NiCu$_3$ (Pm$\bar{3}$m) by PBEsol -> mean density of states in a window of roughly ±0.2 eV centred on E$_F$ 0.549 states/eV per atom, Hill shear modulus 61.68 GPa, E$_{Hill}$ 166.8 GPa, C$_{11}$ 228.7 GPa, C$_{12}$ 167.6 GPa, C$_{44}$ 98.41 GPa
Ta$_2$VN$_3$ (P$\bar{6}$m2) by RPBE -> theoretical bandgap 0.00 eV
ordered GaP$_{0.5}$Sb$_{0.5}$ (P$\bar{4}$m2) by PET-OMAD-S (machine-learned potential) -> E$_{form}$ -0.20 eV per atom
TiSiSe (P4/nmm), on the lattice of HfSiSe by PBEsol -> avg. NN distance r$_{NN}$ 2.646 Å, ⟨d⟩ from the Ti site to its 9 NNs 2.765 Å
alpha-GeTe (R3m), at 3 GPa by PBEsol -> compression modulus 61 GPa [lab value: GeTe (R3m) at ambient pressure: bulk modulus 49.9 GPa]
cubic diamond (C) by PBEsol -> V/N 5.6 Å³ per atom [lab value: volume 5.67 Å³/atom (323 K, diffraction)]
Pb (Im-3m) by PBEsol -> theoretical density 11.55 g/cm^3, avg. NN distance r$_{NN}$ 3.383 Å, a-axis lattice constant 3.906 Å, shortest Pb nearest-neighbor distance 3.383 Å [lab value: Pb (Fm-3m): density 11340 kg/m³ (sheet)]
L21 ZrCu$_2$Al by MACE-MPA-0 (machine-learned potential) -> E$_{form}$ -0.37 eV per atom
CuRh (P4/mmm) by AM05 -> mean density of states in a window of roughly ±0.4 eV centred on E$_F$ 1.428 states/eV per atom, mixing energy relative to Rh and Cu in the Fm$\bar{3}$m structure 194.1 meV per atom
C11b Ti$_2$Pd, +1.5% biaxial strain in the (001) plane by MEAM (force field) (remark: doubtful: it relaxed to a cell whose proportions differ from the given one's by over 8%; without LO-TO splitting) -> top zone-centre optical mode 267 cm-1
CdTe, +2% biaxial strain in the (001) plane by LDA -> energy difference ΔE with respect to the unstrained lattice 3.349 meV per atom, average of the two in-plane principal stresses (tension taken as positive) 0.850 GPa
NiAgAl (I4mm) by PBEsol -> C$_{13}$ 121.6 GPa, C$_{33}$ 175.4 GPa, C$_{44}$ 84.39 GPa, isotropically averaged Drude plasma energy 6.645 eV, in-plane Drude plasma frequency 6.994 eV, Drude plasma frequency for light polarized along c 5.885 eV